Computed values

Task: estimate the revPBE result for a neutral missing lead atom in rhombohedral Pb2SSe (R-3m, rhombohedral) (vs. pure elements, 28 atoms/cell) (remark: doubtful: it includes the strain energy of another functional's geometry).
Answer: ΔEf 1.32 eV

Task: estimate the DFT-PBE result for a neutral missing arsenic atom (next to 4 Ga) in trigonal InGa3As2Sb2 (P3m1, trigonal) (32-atom supercell at +1.6% (0001) epitaxial strain).
Answer: theoretical energy gap between occupied and unoccupied states 0.000 eV

Q: What does rev-vdW-DF2 give for a (100)-oriented orthorhombic TaNbN2 surface (Imm2, orthorhombic) (t_film = 5.9 Å)?
A: The electronic density of states near the Fermi level (within about 0.2 eV) is 0.630 states/eV per atom.

Q: What does DFT (r2SCAN) give for neutral cobalt on the platinum site in rhombohedral Co3PtGeSi3 (R3, rhombohedral) (vs. pure elements, 32 atoms/cell)?
A: The ΔEf is -0.55 eV.

Q: What does DFT (LDA) give for a freestanding sheet of 4H-SnS2 (P6_3mc, hexagonal) (2 monolayers)?
A: The theoretical Eg is 1.26 eV.
In the lab, bulk SnS2 (4-layer polytype, P63mc) shows a band gap of 2.22 eV (optical absorption).

Task: estimate the MS2 result for a neutral missing selenium atom in rhombohedral LiAlSe2 (R-3m, rhombohedral) (vs. pure elements, 28 atoms/cell) (remark: doubtful: it includes the strain energy of another functional's geometry).
Answer: ΔEf 3.49 eV

Task: estimate the rev-vdW-DF2 result for a neutral Se-on-W antisite in WMoSeTe3 (P3m1) (24-atom cell).
Answer: mean outward relaxation of the nearest neighbours around the defect 0.217 Å and largest displacement magnitude among host-lattice atoms 0.637 Å

Task: estimate the DFT (LDA) result for a (11-20)-oriented trigonal Si2CGe surface (P3m1, trigonal) (t_film = 6.9 Å) (remark: doubtful: it includes the strain energy of another functional's geometry).
Answer: surface energy σ 0.67 J/m2

Task: estimate the DFT-PBE result for Ti2SiGe (Cmmm).
Answer: electronic density of states near the Fermi level (within about 0.2 eV) 0.582 states/eV per atom

Q: What does DFT (LDA) give for the (11-20) surface of CdHgSeTe (P3m1) (4.6 Å film) (remark: doubtful: it includes the strain energy of another functional's geometry)?
A: The surface energy σ is 0.24 J/m2.

Task: estimate the DFT-PBE result for Al5PAs3Sb (R3m) (remark: doubtful: it includes the strain energy of another functional's geometry).
Answer: E_f -0.43 eV atom⁻¹

Task: estimate the DFT (r2SCAN) result for a (001)-oriented orthorhombic TaW2 surface (Fmmm, orthorhombic) (t_film = 20.4 Å).
Answer: electronic density of states near the Fermi level (within about 0.2 eV) 0.543 states/eV per atom

Task: estimate the DFT (r2SCAN) result for Hf8Zr4Al3Ga (Fmm2).
Answer: theoretical Eg 0.00 eV

Task: estimate the PET-OMat-S (machine-learned potential) result for a neutral C vacancy (next to 4 Mo and 2 W) in WMoC2 (Pmm2) (32-atom cell, from the pure elements).
Answer: ΔEf 2.42 eV

Task: estimate the mBJ result for a silicon dopant on a gallium site in rhombohedral InGaO3 (R3c, rhombohedral) (on 1 of 8 sublattice sites).
Answer: theoretical largest spacing between adjacent energy levels near the Fermi level 3.500 eV and theoretical energy gap between occupied and unoccupied states 0.000 eV
As measured, undoped InGaO3 (β-Ga2O3 type, C2/m) has a band gap of 3.3 eV (approximate).

Q: What does DFT-PBEsol give for trigonal SnSi2Ge3 (P3m1, trigonal)?
A: The electronic density of states near the Fermi level (within about 0.4 eV) is 0.094 states/eV per atom.